Simulation summary

Compound & Symmetry & System & Theory & Volume [Å³/atom] & observed \\
\hline
MgCd2HgS4 (magnesium cadmium mercury sulfide) & Amm2, No. 38 & - & DFT-PBEsol & 24.3 & - \\
InGaAlP2As & Cm & - & SevenNet-l3i5+D3(BJ) (machine-learned potential) & 22.6 & - \\
Al3AsP2 & P-4m2, No. 115 & at 3 GPa & GFN1-xTB (tight binding) & 20.6 & - \\
BaPbF2Br2 & P4mm & - & DFT-PBEsol & 22.9 & - \\
BiCsKS4Sc & P2/m, No. 10 & - & DFT-r2SCAN & 26.8 & - \\
cubic boron arsenide & F-43m, No. 216 & +1.5% uniaxial strain along [001] & PET-MAD-S 1.6 (machine-learned potential) & 13.8 & unstrained BAs (F-43m): volume 13.63 Å³/atom (diffraction) \\
Rh4S3Sc4Te & P-43m, No. 215 & - & PET-OMat-S (machine-learned potential) & 18.4 & - \\
SrLaFe2O6 (strontium lanthanum iron oxide) & Fm-3m, No. 225 & - & DFT-HSE06 & 11.6 & - \\
NaMg2InSe2S2 & Fmm2 & - & PET-OMAD-S (machine-learned potential) & 26.1 & - \\
Zr4AgIn & P2/m & - & DFT-PBEsol & 20.9 & - \\
Ta-W-Mo compound Ta2W4Mo & R-3m, No. 166 & +1.6% uniaxial strain along [0001] & DFT-HSE06 & 16.4 & - \\
AgHg2GaTe4 (silver mercury gallium telluride) & I-42m, No. 121 & - & PET-OMat-S (machine-learned potential) & 34.3 & - \\